DFT results

With PET-OMat-S (machine-learned potential), we obtain for PdNiSn in P42/mmc an elastic constant C44 of 47.79 GPa, a Poisson's ratio (Hill average) of 0.387, a longitudinal speed of sound in a polycrystal of 4.150 km/s, a transverse speed of sound in a polycrystal of 1.784 km/s and an elastic Debye temperature of 230.6 K.

With PET-OMat-S (machine-learned potential), we obtain for PdAuIn2 in P-3m1 an energy of formation of -0.36 eV/atom.

Calculations on CsInCl2 in C2/c with HISS yield a calculated smallest direct gap of 3.405 eV.

With r2SCAN meta-GGA, we obtain for AgAl5 in P1 (remark: doubtful) a density of states within about 0.2 eV of the Fermi level of 0.345 states/eV per atom.

Measurements on SiC (P3m1) at ambient pressure find a volume of 10.34 Å³/atom (diffraction). With Tersoff (force field), we obtain for 10H-silicon carbide in P3m1 (at 4 GPa) a volume of 10.2 Å³/atom.

With WC, we obtain for SrMg2Sn2 in I4/mmm (remark: doubtful: it includes the strain energy of another functional's geometry) an energy of formation of -0.48 eV/atom.

Calculations on KNa3TiS4 in P-43m with r2SCAN meta-GGA yield an energy of formation of -1.45 eV/atom.

Calculations on AgCdAlSe3 in Cm with HSE12 yield a calculated smallest direct gap of 1.700 eV.

With HSE12s+SOC, we obtain for Mg4PdIn in I422 a volume of 21.1 Å³/atom.

With GGA-PBEsol, we obtain for RbK2Cu3As2 in R-3m (remark: doubtful) a static permittivity of 12.1.

With r2SCAN meta-GGA, we obtain for Li2BaSrSb2 in P-3m1 an energy of formation of -1.15 eV/atom.

With r2SCAN meta-GGA, we obtain for Sc2InAlN4 in R3m (under biaxial strain of +0.75% in the (0001) plane) a volume of 11.1 Å³/atom.

Calculations on MgCd2ZnTe4 in Amm2 with PET-OMat-S (machine-learned potential) yield a bulk modulus of 36 GPa.

Calculations on Y2ScNiCu2Al3 in Amm2 with GGA-PBEsol yield a bulk modulus of 97 GPa.

With r2SCAN meta-GGA, we obtain for ZrTi2Ru3 in P4/mmm a lattice constant a of 3.128 Å, a lattice constant c of 9.432 Å, a density of 8.819 g/cm³ and a mean distance to the nearest neighbour of 2.694 Å.

With GGA-PBEsol, we obtain for Y6Al2C in Fm-3m (fixed Y6Al2O cell) a density of states within about 0.2 eV of the Fermi level of 0.646 states/eV per atom.

Calculations on MgZn2Se2Te in Imm2 with HSE06 hybrid DFT yield a calculated smallest direct gap of 2.206 eV.

With HSEsol, we obtain for La5YAu4Ag2 in I4mm a volume of 25.9 Å³/atom.

With WC, we obtain for 1T-palladium diselenide (under uniaxial strain of -2% in the [0001] direction) a density of states within about 0.2 eV of the Fermi level of 0.418 states/eV per atom and a mean Fermi velocity of 5.291 10⁵ m/s.

With HSE06 hybrid DFT, we obtain for MnHfF6 in R-3 (fixed MnTiF6 cell) a net moment of 0.62 μB/atom.

With GGA-PBEsol, we obtain for PdSnSb in F-43m a bulk modulus of 93 GPa.

Calculations on OsGaIn in I4mm with GGA-PBEsol yield a bulk modulus of 157 GPa.

Calculations on YAt3 in Cmcm with DD-r²SCANH yield a calculated smallest direct gap of 2.558 eV.

Calculations on BaNiF6 in R-3m (+2% uniaxial strain along [1-100], other dimensions held) with r²SCAN0 yield a calculated band gap of 4.94 eV.

Calculations on antiperovskite Cr3PtN with r²SCAN+rVV10 yield a density of states within about 0.4 eV of the Fermi level of 1.234 states/eV per atom.

With PET-MAD-S 1.6+D3(BJ) (machine-learned potential), we obtain for InAlCl6 in C2 (-0.5% biaxial strain in the (001) plane) a volume of 24.1 Å³/atom.

Calculations on HfSn3O8 in P2 with GGA-PBEsol yield a highest zone-centre vibration of the computed cell of 728.1 cm⁻¹ and an energy of mixing from SnO2 and HfO2 in the Pbcn structure of 9.377 meV/atom.

With AM05, we obtain for Ta2W2MoN5 in P3m1 (under uniaxial strain of +0.8% in the [0001] direction) a volume of 10.3 Å³/atom.

Calculations on Mg2CdZnSe4 in R3m with B1WC yield a calculated band gap of 1.15 eV.

With CAM-B3LYP, we obtain for Ca2PdO4 in Cmmm a calculated smallest direct gap of 6.184 eV.

With LAK, we obtain for ScTi2Zn6 in P6/mmm a density of states within about 0.2 eV of the Fermi level of 0.672 states/eV per atom.

Calculations on Hf3NbAl2C2 in P3m1 with PET-MAD-S 1.6 (machine-learned potential) (remark: without LO-TO splitting) yield a top optical phonon of 617 cm-1.